First-principles data

1. V2ZrO7 (Pa-3): G0W0 with spin-orbit coupling computed bandgap energy 4.65 eV [experimental value: optical gap = 2.05 eV (ceramic, 298 K, UV-vis absorption)]
2. ZnBa2 (I4/mmm): optB86b-vdW calculated density 4.60 g cm⁻³, energy relative to competing phases -11 meV per atom, electronic DOS g(E_F) 1.15 per eV per atom
3. Cu3TlSe2 (C2/m): r²SCANh V/N 19.8 Å³/atom
4. ScO2 (C2/m): r²SCAN+rVV10 E_form -3.22 eV per atom
5. HfGeTe4(010) surface (Cmc21): r²SCAN+rVV10 surface energy per unit area 0.19 J/m²
6. Ta3HfC2 (P-3m1), face: (0 0 1), rich: C: r2SCAN surface formation energy of the most stable termination of the (001) facet at the upper limit of the carbon chemical potential 2.33 J/m², work function Φ of the lowest-energy (001) surface termination at the C-rich limit 4.68 eV
7. Ti3Sc5N8 (R-3m): PBEsol V/N 10.3 Å³/atom
8. Ga2Sc (Cmmm): r²SCAN+rVV10 (remark: with most of the surface rearranged) elongation of the equilibrium crystal shape 1.03, equilibrium morphology flatness 1.16, Wulff area ratio A_{hkl}/A_total for the dominant form 21 %, area-weighted mean surface energy from the Wulff construction 1.369 J/m², formation energy of a 5-nanometer particle -0.404 eV per atom, Wulff crystal sphericity 0.95
9. K2NiF4-type ZrBa2O4(001) surface: r2SCAN surface energy per unit area 0.60 J/m²
10. AlZr36 (P-3m1), non-spin-polarized: r2SCAN computed bandgap energy 0.00 eV
11. orthorhombic VSmO3: r²SCAN+U+rVV10 E_form -3.28 eV per atom
12. Rb6OBr4(10-11) surface (R-3c): r²SCAN+rVV10 surface energy per unit area 0.28 J/m²
13. HfMgO3 (R-3): G0W0@r²SCAN, before the exciton computed fundamental gap from G0W0 without electron–hole interaction 7.62 eV
14. RuTi7Al16O40(011) surface (Fmm2): r2SCAN surface energy per unit area 1.06 J/m²
15. Ca5Ge3O11(101) surface (P-1): r2SCAN surface energy per unit area 0.89 J/m²
16. Pt5Lu3(20-21) surface (P-62m): r2SCAN surface energy per unit area 1.54 J/m²
17. PdNi2Te4 (Fd-3m): r2SCAN bulk modulus B_0 81 GPa
18. InAg6Mg3 (P21/m): r2SCAN computed bandgap energy 0.00 eV
19. Zr15N16(1-11) surface (P-1): r2SCAN surface energy per unit area 1.51 J/m²
20. YAsTe (Pnma): G0W0@r²SCAN bandgap calculated with G0W0 0.57 eV
21. CuScS2 (P3m1): r²SCAN+rVV10 elastic shear modulus 41 GPa, elastic modulus (E) 107 GPa
22. RuCoO4(100) surface (Cmmm): r2SCAN surface energy per unit area 1.03 J/m²
23. Mg7PbSb8F40(1-11) surface (P1): r2SCAN surface energy per unit area 0.39 J/m²
24. BiLa3S6 (R-3): r2SCAN E_form -1.96 eV per atom
25. Y2S (P4/nmm): r2SCAN elastic shear modulus 44 GPa, elastic modulus (E) 109 GPa
26. Al2CO(01-12) surface (R-3m): r2SCAN surface energy per unit area 1.63 J/m²
27. HgBi2Se4(001) surface (C2/m): HSE06, as a correction to r²SCAN+rVV10 ionization energy of the lowest-energy surface (HSE06) 5.37 eV, EA (HSE06) 4.14 eV
28. ZnHg3S4(110) surface (P-43m): r²SCAN+rVV10 surface energy per unit area 0.43 J/m²
29. Co4Al3Sn (R-3m): r2SCAN computed bandgap energy 0.00 eV
30. AlLaSrO4 (P212121): an estimate of Ce³⁺'s light (PBEsol ΔSCF and a learned potential's force constants, scaled to measurement) estimated Ce³⁺ 5d→4f emission energy 2.94 eV
31. Mg2BiN (R-3m): r2SCAN elastic shear modulus 38 GPa, elastic modulus (E) 98 GPa
32. Pd3DyCa2 (Cmmm): r2SCAN calculated density 7.23 g cm⁻³, energy relative to competing phases 0 meV per atom, electronic DOS g(E_F) 0.43 per eV per atom